Calculated properties

rev-vdW-DF2 predicts that MoSeS (P-3m1) has a calculated widest gap near the Fermi level of 0.678 eV and a calculated gap between filled and empty levels of 0.678 eV. As measured, MoSeS (P3m1) has an optical gap of 1.78 eV (film, 1 layer, 0 K, photoluminescence of the neutral exciton).
HSE06 gives a neutral Ga-on-Y antisite in YGaO3 (R32) (40-atom cell) a calculated widest gap near the Fermi level of 4.628 eV and a calculated gap between filled and empty levels of 4.628 eV.
PBE gives GeSi3O8 (C2) a hole mass (harmonic mean over directions) of 2.237 m_e.
BLYP gives Ta substituting for W in WReO6 (P4/mmm) (1 in 4) (remark: doubtful: it includes the strain energy of another functional's geometry) a substitution energy of -1.60 eV.
PBE predicts that the (0001) face of 4H-Ag (P6₃/mmc) (11.7 Å thick film) has a density of states within about 0.2 eV of the Fermi level of 0.296 states/eV per atom.
PBEsol gives Li₈Cd₄Sn₃Pd (Pm-3m) a calculated band gap of 0.00 eV.
PW91 gives Fe₂CoNiB₄ (Pm) a density of states within about 0.4 eV of the Fermi level of 0.497 states/eV per atom, a spin polarisation near the Fermi level of -39.76 % and a largest spin moment on one atom of 0.658 μB.
PBE predicts that the (10-10) face of w-BN (P6₃mc) (8.9 Å thick film) has a mean distance to the nearest neighbour of 1.502 Å, a distance between the film's outermost nuclei of 7.261 Å and a shortest distance between two atoms of 1.394 Å.